Simulation summary

Experimentally, Ba2SmInTe5 (Cmc21) has a volume of 35.76 Å³/atom (153 K, diffraction). We ran HSEsol on Ba2SmInTe5 (space group Cmc21) and found that its cell volume per atom is 35.7 Å^3/atom.
In experiments on PdAl (Pm-3m), a = 3.03 Å (B2, phase stable above 700 C). We ran rVV10 on B2 PdAl and found that its unit-cell parameter a is 3.092 Å.
As measured, Ag2Mo2O7 (P-1) has a smallest direct gap of 2.71 eV (diffuse reflectance). We ran BLYP on triclinic Ag₂Mo₂O₇ (remark: it relaxed far from the starting structure) and found that its computed direct gap Eg^dir is 1.96 eV.
Experiment gives GaV4S8 (F-43m) a bulk modulus of 116.3 GPa (single crystal, 295 K, single-crystal synchrotron X-ray diffraction in a diamond anvil cell). When cubic GaV₄S₈ is calculated with DFT-PBEsol, the B0 is 90 GPa.
We ran B3LYP on Ni3Sn-type LaAl3 (space group P63/mmc) and found that its cell volume per atom is 23.2 Å^3/atom.
Experiment gives TlAgTe2 (I-4m2) a volume of 29.23 Å³/atom (diffraction). We ran B3LYP on TlAgTe₂ (space group I-4m2, #119) and found that its cell volume per atom is 32.5 Å^3/atom.
When SrBi₂O₆ (space group P-31m, #162) is calculated with revTPSS, the formation energy from the elements is -1.40 eV per atom.
Experiment gives ZrW2O8 (P213) a bulk modulus of 72.5 GPa (cubic). When alpha-ZrW₂O₈ is calculated with optB88-vdW, the B0 is 94 GPa.